First-principles data

[rev-vdW-DF2] Cd4 S4 Se1 Zn1 (#160), (0001) biaxial strain, ε = +2.4%: E_strained − E_unstrained = 8.232 meV atom⁻¹, mean in-plane stress σ_∥ (positive = tensile) = 2.153 GPa
[DFT-PBEsol] Ge2 W1 (#139), +1.5% [100] uniaxial strain: DOS within ~0.2 eV of E_F = 0.281 states/eV per atom, average electron speed at the Fermi level = 4.559 10⁵ m/s, E_strained − E_unstrained = 2.880 meV atom⁻¹, longitudinal stress in uniaxial tension (+) or compression (−) = 4.154 GPa
[hybrid DFT (HSE06)] MgHg2STe2 (P3m1) (remark: doubtful: it includes the strain energy of another functional's geometry): formation enthalpy = -0.6 eV/atom
[HSE06+D3(BJ)] Ga1 In1 S3 (#36), -1% [100] uniaxial strain: theoretical band gap E_g = 2.9 eV; vs measured: unstrained Ga1 In1 S3 (P61): band gap = 2.73 eV (imaging spectroscopic ellipsometry)
[SevenNet-0 (machine-learned potential)] NaMgBN2 (I-4m2): elastic stiffness c44 = 5.71 GPa, ν (Hill average) = 0.427, longitudinal sound velocity v_l (polycrystalline) = 6.838 km/s, polycrystalline shear wave velocity = 2.435 km/s, θ_D from the mean sound velocity = 332.4 K
[DFT (LDA)] Ba1 O6 Ra1 Sn1 Zr1 (#216): Voigt–Reuss–Hill shear modulus = 100.4 GPa, aggregate Young's modulus Y (VRH) = 251.6 GPa, maximum phonon frequency at Γ (simulation cell) = 772.1 cm⁻¹, mixing energy relative to Ra2ZrSnO6 and Ba2ZrSnO6 in the Fm-3m structure = 1.628 meV atom⁻¹, ν (Hill average) = 0.254, longitudinal sound velocity v_l (polycrystalline) = 6.217 km/s
[DFT (r2SCAN)] F4 Pd1 (#43): ε(0) = 5
[DFT (LDA)] As2 Cs1 Na3 Rb2 (#166): formation enthalpy = -0.4 eV/atom
[r²SCAN+D4] Cd4 Mg1 O5 (#82), ε = -2.25% along [001], all other strain components zero: E_strained − E_unstrained = 3.074 meV atom⁻¹, longitudinal stress in uniaxial tension (+) or compression (−) = -2.905 GPa
[DFT-PBEsol] Br1 Ca2 Cl2 O2 (#12): theoretical band gap E_g = 0.0 eV
[MS1] C1 Hf1 N3 Zr3 (#99): formation enthalpy = -1.6 eV/atom
[DFT (r2SCAN)] La1 Mn2 Si2 (#139) (remark: doubtful): softest optical mode frequency at q = 0 (negative if unstable) = -465.0 cm⁻¹
[DFT (r2SCAN)] WRh2 (Immm): formation enthalpy = -0.2 eV/atom
[hybrid DFT (HSE06)] Ba1 O2 Sn1 (#59), at the lattice parameters of SrSnO2: nearest-neighbor distance averaged over all atoms = 2.108 angstrom, avg. NN distance at the Ba site (6 neighbors) = 2.630 angstrom
[TM] Hf1 Pt1 S2 Se2 (#12) (remark: doubtful: the gap is so narrow that the bands may be inverted): hole effective mass (harmonic mean over directions) = 0.430 m0
[OFR2] Se2 Si1 (#122): theoretical band gap E_g = 2.5 eV; vs measured: Se2 Si1 (phase not stated): band gap = 2.4 eV
[hybrid DFT (HSE06)] La3AlO (Pm-3m): DOS within ~0.2 eV of E_F = 0.327 states/eV per atom
[DFT-PBEsol] As1 Au1 La1 (#109): theoretical band gap E_g = 0.0 eV
[DFT (r2SCAN)] Ba2 Bi1 O6 Sc1 (#148), (0001) biaxial strain, ε_∥ = +2%, ε_⊥ = 0: softest optical mode frequency at q = 0 (negative if unstable) = 43.17 cm⁻¹
[PET-OMat-S (machine-learned potential)] LiInSeTe (R3m): volume per atom = 31 A^3/atom
[PET-OMat-S+D3(BJ) (machine-learned potential)] Ge1 Mg1 N4 Sc2 (#121): softest optical mode frequency at q = 0 (negative if unstable) = 222.7 cm⁻¹
[hybrid DFT (HSE06)] BaGeAs2O8 (C2/m), -1% biaxial strain in the (001) plane: theoretical minimum direct energy gap = 5.298 eV, E_strained − E_unstrained = 1.731 meV atom⁻¹, mean in-plane stress σ_∥ (positive = tensile) = -1.976 GPa
[MACE-MPA-0 (machine-learned potential)] Cd1 Pb5 Se6 (#12): formation enthalpy = -0.6 eV/atom
[DFT (r2SCAN)] Ga1 Nb6 Ti1 (#38): intrinsic resistivity at 300 K = 61 uOhm cm
[DFT (r2SCAN)] Pt2 Ta1 (#71), [100]–[010] shear strain: +2.4% (remark: without LO-TO splitting): top zone-centre optical mode = 172 cm⁻¹
[DFT-PBEsol] Ga1 Pt1 Sc1 (#187): θ_D from the mean sound velocity = 288.4 K
[DFT (r2SCAN)] Al1 Mo2 W1 (#225): volume per atom = 15 A^3/atom
[DFT-PBEsol] ZnAl2O4 spinel (Fd-3m), -2.25% uniaxial strain along [111] (remark: without LO-TO splitting): top zone-centre optical mode = 763 cm⁻¹; vs measured: unstrained ZnAl2O4 (Fd-3m): highest zone-centre phonon = 758 cm⁻¹ (single crystal, Raman)
[DFT (LDA)] Li2PdH6 (Fm-3m): volume per atom = 8 A^3/atom
[DFT-PBEsol] Au1 Cd1 Na1 S2 Se2 Si1 (#1), at the lattice parameters of NaAgCdSiS2Se2: ε(0) = 10
[DFT-PBEsol] Mo1 Nb1 (#38): DOS within ~0.2 eV of E_F = 0.625 states/eV per atom, Voigt–Reuss–Hill shear modulus = 82.15 GPa, aggregate Young's modulus Y (VRH) = 220.3 GPa, ν (Hill average) = 0.341, longitudinal sound velocity v_l (polycrystalline) = 5.944 km/s, polycrystalline shear wave velocity = 2.920 km/s
[DFT (r2SCAN)] As1 Sc2 Se1 (#194): formation enthalpy = -1.8 eV/atom